Computed values

[PBEsol] Ga2Al2NP3 (R3m): formation energy = -0.48 eV/atom
[MACE-MPA-0 (machine-learned potential)] Cd2Hg2SeTe3 (P-4m2): formation energy = -0.37 eV/atom
[HSE06] Cs2NaLi3As2 (Pm): calculated widest gap near the Fermi level = 1.140 eV, calculated gap between filled and empty levels = 1.140 eV
[HISS] Y2O3, (001) film, about 13 Å thick, with Lu for the outermost Y: electron affinity = 1.34 eV
[SG4] TaCuGe2 (P4/nmm), neutral Ge-on-Cu antisite, 32-atom cell, from the pure elements (remark: doubtful: it includes the strain energy of another functional's geometry): formation energy = 2.01 eV
[MACE-MPA-0 (machine-learned potential)] BiLa2Sb3Y2 (I4/mmm): bulk modulus = 52 GPa
[DD-r2SCANH] MgCd2Zn4O7 (Cm): calculated widest gap near the Fermi level = 2.973 eV, calculated gap between filled and empty levels = 2.973 eV
[HSE06+SOC] A-type La2O3, Cd incorporated on the La sublattice (CdLa), 1-in-18 replacement: calculated widest gap near the Fermi level = 4.555 eV, net spin moment of the cell = 0.985 μB, largest spin moment on one atom = 0.179 μB, largest orbital moment on one atom, in size = 0.141 μB [experimental value: undoped La2O3 (P-3m1): band gap 5.5 eV]
[PBEsol] ScZrIrCo (F-43m): magnetic moment = 0.22 μB/atom
[PBEsol+U] CuGa3Nd (I4mm): density of states within about 0.2 eV of the Fermi level = 0.270 states/eV per atom, spin polarisation near the Fermi level = -4.84 %, largest spin moment on one atom = 3.027 μB [experimental value: ordered moment 2.33 μB (single crystal, for Nd, 0.3 K, single-crystal neutron diffraction)]
[HSE06+D3(BJ)] Bi5SbS2Te7 (Cm), sheet, 1 layer: electron effective mass = 0.17 m_e
[OFR2] Ir2LaTa2 (I4/mmm), Ni incorporated on the Ir sublattice (NiIr), 5.56% Ni doping: density of states within about 0.4 eV of the Fermi level = 0.636 states/eV per atom